First-principles data

Calculations on tetragonal AlRu4Nb3 (space group I4/mmm) with HISS yield a calculated energy gap of 0.00 eV.
Calculations on tetragonal In2ZnZr (space group P4/mmm) with OFR2 yield a formation energy per atom of -0.33 eV/atom.
Calculations on cubic SnAuPdSc (space group F-43m) with PET-MAD-S 1.6 (machine-learned potential) yield a K_0 of 100 GPa.
With DFT (PBEsol), we obtain for tetragonal tungsten monophosphide (space group I41md) a phonon resistivity ρ_ph perpendicular to c at T = 300 K of 27.25 μΩ-cm, a c-axis resistivity due to electron-phonon scattering at 300 K of 22.67 μΩ-cm, a λ of 0.634 and an electronic mean free path ℓ at 300 K of 4.726 nm. Measurements on WP (Pnma) find an electron–phonon coupling constant of 0.453 (single crystal, by McMillan's formula, McMillan formula). Measurements on WP (orthorhombic MnP-type (B31), Pnma) find a resistivity of 40 μΩ cm (single crystal, 295 K, four-probe resistivity).
With BEEF-vdW, we obtain for Ti4Nb3MoN4 (space group I4mm) a density of states within about 0.4 eV of the Fermi energy of 0.602 states/eV per atom.
Calculations on tetragonal Zn6Pd4ScZr (space group I4mm) with r2SCAN meta-GGA yield a mean atomic volume of 15.5 Å³ per atom.
With PET-MAD-S 1.6 (machine-learned potential), we obtain for tetragonal Pt3Hf5 (space group P-4m2) a mean atomic volume of 18.5 Å³ per atom.
With PET-OMAD-S (machine-learned potential), we obtain for monoclinic Ba4O3F2 (space group C2/m) a mean atomic volume of 23.1 Å³ per atom.
With r2SCAN meta-GGA, we obtain for monoclinic Hg2Ge2P3Sb (space group C2) (remark: without LO-TO splitting) a highest optical phonon frequency at Γ of 359 cm⁻¹.
Calculations on cubic PtZr3 (space group Pm-3n) with EAM (force field) yield a mean atomic volume of 21.6 Å³ per atom.
Calculations on tetragonal PdMoTi (space group P4/nmm) with DFT (PBEsol) yield a lowest optical phonon frequency at Γ (imaginary shown as negative) of 99.73 cm⁻¹.
With r2SCAN meta-GGA, we obtain for Y3ScGe4 (space group Cm) a density of states within about 0.4 eV of the Fermi energy of 0.476 states/eV per atom, a max. Γ phonon freq. (computed cell) of 223.0 cm⁻¹ and a mixing enthalpy with respect to Cmcm ScGe and Cmcm YGe of 22.89 meV per atom.
With r²SCAN+D3(BJ), we obtain for triclinic LiNa3H4Se4 (space group P1) (remark: doubtful: it includes the strain energy of another functional's geometry) a mixing enthalpy with respect to Cc LiHSe and Cc NaHSe of 6.391 meV per atom.
With r²SCAN+D3(BJ), we obtain for rhombohedral Zr3HfF8 (space group R3m) (remark: without LO-TO splitting) a highest optical phonon frequency at Γ of 462 cm⁻¹.
With vdW-DF3-opt1, we obtain for monoclinic Y2H2SeS3 (space group Pm) (uniaxially strained by +1.5% along [010]) an E_strained − E_unstrained of 1.033 meV per atom and a uniaxial tensile stress (negative in compression) of 1.079 GPa.
With DD-RSH-CAM, we obtain for Mg3NiO4 (space group Pm-3m) (+3% uniaxial strain along [110]) a calculated energy gap of 6.12 eV.